DFT results

vanadium dichloride in P-31c
functional: r2SCAN+rVV10
density: 3.26 g/cm³
cohesive energy: 4.25 eV/atom
experimental value: VCl2 (P-3m1): cohesive energy 3.98 eV per atom (heats of formation); VCl2 (hexagonal, P-3m1): density 3.09 g/cm³

Al2O2ClF in Pmmn
functional: r2SCAN+rVV10
bulk modulus: 68 GPa

NiMnCl6 in R-3
functional: r2SCAN+U+rVV10
density: 3.37 g/cm³
energy above competing phases: 108 meV/atom

ThV2O7 in I4/mmm
functional: r2SCAN meta-GGA
net magnetic moment: 0.00 μB/atom

Na2MgSi5O12 in C2
functional: the RPA on the volume (on PBEsol's orbitals)
volume by the RPA: 10.13 Å³ per atom
experimental value: Na2MgSi5O12 (P2/c): volume 10.20 Å³/atom (diffraction)

LiCoSe2 in P-3m1
functional: r2SCAN+rVV10
formation energy: -0.74 eV/atom

ThCr2Si2-type SrRh2As2
functional: r2SCAN+rVV10
formation energy: -0.89 eV/atom

MgNi6O7 in R-3
functional: r2SCAN+U
volume: 9.2 Å³/atom

MnVO4 in Imma
functional: r2SCAN+U
density: 4.20 g/cm³

SrAlSbTe4 in Pmma
functional: r2SCAN meta-GGA
net magnetic moment: 0.00 μB/atom

KNaSO4 in Cc
functional: r2SCAN meta-GGA
volume: 15.5 Å³/atom
experimental value: KNaSO4 (P3m1): volume 13.96 Å³/atom (diffraction)

La5C2I9 in Iba2, gap: HSE06, wavelength: 589, thickness: 500
functional: an independent-particle absorption spectrum (r2SCAN+rVV10, shifted to HSE06's gap)
calculated height of the onset of absorption above the band gap: 0.05 eV
refractive index at 589 nm: 2.90
birefringence at 589 nm: 0.614